ZrSnTe10 (space group Amm2, no. 38) | rev-vdW-DF2 | average DOS within approximately ±0.4 eV of the Fermi level: 0.434 states/eV per atom
VWTi2C4 (space group R-3m, no. 166) | PBEsol+DMFT | largest long-lived d-shell local moment in the paramagnetic state: 0.118 μ_B | largest unscreened (instantaneous) d-shell local moment: 1.729 μ_B | quasiparticle mass enhancement: 1.098
HfSn3O8 (space group C2/m) | AM05 | directionally averaged hole effective mass (harmonic mean): 1.594 m_e
ordered Mg0.25Zn0.75S0.5Se0.5 (space group Fmm2, no. 42) | DFT-PBEsol | calculated smallest direct gap: 1.778 eV
Na2InH5 (space group P4/mmm, no. 123) | AM05 | average volume per atom: 15.0 Å3/atom
scandium disilicide (space group Cmcm, no. 63) | DFT-r2SCAN | a-axis length: 3.739 angstrom | b lattice parameter: 14.70 angstrom | c-axis lattice parameter: 3.673 angstrom | mass per unit volume: 3.328 g/cm^3 | mean distance to the closest neighbouring atom: 2.572 angstrom | min. Sc–1NN distance: 2.732 angstrom
Hf2TiRu (space group P4/mmm, no. 123) | OFR2 | average volume per atom: 17.9 Å3/atom
BaSrRh2O6 (space group P3m1) | DFT-PBEsol | average volume per atom: 13.9 Å3/atom
ordered FeCoSi0.25Ge0.75 (space group Cc, no. 9) | PET-OMat-S (machine-learned potential) | aggregate shear-wave velocity VS: 2.607 km s⁻¹ | θD from elastic constants: 384.1 K
Ti4CdAg (space group Pmmn, no. 59) | MACE-MPA-0 (machine-learned potential) (remark: without LO-TO splitting) | top zone-centre optical mode: 271 cm^-1
2H delafossite copper(I) gallium oxide, -1% uniaxial strain along [0001] | MACE-MPA-0 (machine-learned potential) | average volume per atom: 11.4 Å3/atom; vs experiment: unstrained CuGaO2 (R-3m): volume 11.32 Å³/atom (diffraction)
Ta4TiAl3 (space group Fmmm, no. 69) | DFT-r2SCAN | heat of formation: -0.20 eV atom⁻¹
molybdenum diphosphide (space group Cmc21, no. 36), at 3 GPa | r2SCAN+rVV10 | average volume per atom: 14.4 Å3/atom
Ti2RuNiP2 (space group I-42d, no. 122) | BLYP (remark: doubtful: it includes the strain energy of another functional's geometry) | heat of formation: -0.77 eV atom⁻¹
Ta3Rh3Cu4 (space group P3m1, no. 156) | MACE-MPA-0 (machine-learned potential) | Hill shear modulus: 49.25 GPa | modulus of elasticity (Hill average): 134.1 GPa | second-order elastic constant C11: 247.5 GPa | second-order elastic constant C12: 163.7 GPa | second-order elastic constant C13: 90.45 GPa | second-order elastic constant C33: 266.4 GPa
ordered Cu2HgSn0.5Ge0.5Se4 (space group Amm2, no. 38), on the lattice of Cu4Hg2SnGeS8 | DFT-HSE06 | calculated bandgap energy: 0.80 eV